Calculated properties

Compound  Symmetry  System  Method  Remark  Theoretical band-gap energy [eV]  experimental value
Sn4S3Te5  Pm  -  rev-vdW-DF2  -  0.00  -
Mo3WSe2Te6  P3m1  -1.5% [0001] uniaxial strain  rev-vdW-DF2  -  0.17  -
CaMgNCl  I-4m2  -  mBJ  -  2.60  -
HgBa2B2O6  R-3m  at 7.5 gigapascals  PBE0@PBE  -  4.21  -
ZnMg5S6  C2/m  -  r²SCAN  -  2.39  -
SnGeSeTe  Pm  +1.6% [010] uniaxial strain  HSE06@PBE  -  0.68  -
YP2  P6/mmm  -  GGA-PBE  -  0.00  -
Ga3AlAs4  Amm2  -3% uniaxial strain along [001]  HSE06@PBE  -  1.03  Ga0.75Al0.25As (alloy, F-43m): band gap = 1.81 eV (film, 300 K, direct, reflectivity)
hcp La  -  under biaxial strain of +1.6% in the (0001) plane  BLYP  -  0.00  unstrained La (Fm-3m): band gap = 0 eV (a metal, no gap)
GaCuO2  P3m1  -  rSCAN  -  0.00  GaCuO2 (phase not stated): optical gap = 3.6 eV (direct absorption edge, at F and L points)
Ba2InAsO6  P4/mmm  -  r²SCAN  -  0.00  -
hexagonal diamond Si  -  -  B3PW91  -  1.60  band gap = 1.2 eV (4-layer polytype, optical transmission)
YScIn2N4  Cm  -1% biaxial strain in the (100) plane  GGA-PBE  -  1.12  -
NiCoGeSi  P21  under biaxial strain of -3% in the (010) plane  GGA-PBEsol  -  0.00  -
CaNa2OF2  P4/mmm  -  GGA-PBE  -  2.19  -
H2CoO2  Cm  at the lattice parameters of H2CdO2  GGA-PBEsol  -  0.28  -
SiSe2  Ibam  under biaxial strain of +1.5% in the (100) plane  HSE06@PBE  -  2.41  unstrained SiSe2 (phase not stated): band gap = 2.4 eV
ZrHfO4  P-4m2  +0.8% [110] uniaxial strain  GW (G0W0@PBE)  -  5.81  -
In2ZnSe4  C2  -  GGA-PBE  -  1.02  In2ZnSe4 (I-4): band gap = 1.82 eV
HfCdCu2O4  C2/m  under biaxial strain of +2% in the (001) plane  GGA-PBE  -  1.14  -
ZnCdO2  P3m1  -  HSEsol  -  1.38  -
Ga3PAs2  P3m1  -  PBE0  -  2.56  -
AlYO3  R32  -3% [0001] uniaxial strain  HSE06@PBE  -  5.81  -
NbYPb2O6  Fm-3m  -  GGA-PBE  -  2.32  -
anticotunnite Cs2Se  -  -  GGA-PBE  -  1.84  -
MoTiBa2O6  P4/mmm  -3.6% [110] uniaxial strain  GGA-PBE  -  0.00  -
ZnMnCa  P4/nmm  -  LDA  -  0.00  -
ZrHfI8  P2  -  GGA-PBE  -  1.79  -
Cu5AgI6  Pm  +0.75% [010] uniaxial strain  HSE06+D3(BJ)  -  2.49  -
In2SeS  R3m  -  HSE06@PBE  -  1.11  -
BiBaS2F  P4/nmm  -  PBE+D3(BJ)  doubtful: the k-points may have missed a band edge, or a crossing of bands  0.89  -
β-PbF2  -  -  HSE06@PBE  -  5.64  band gap = 5.84 eV (298 K, reflectance)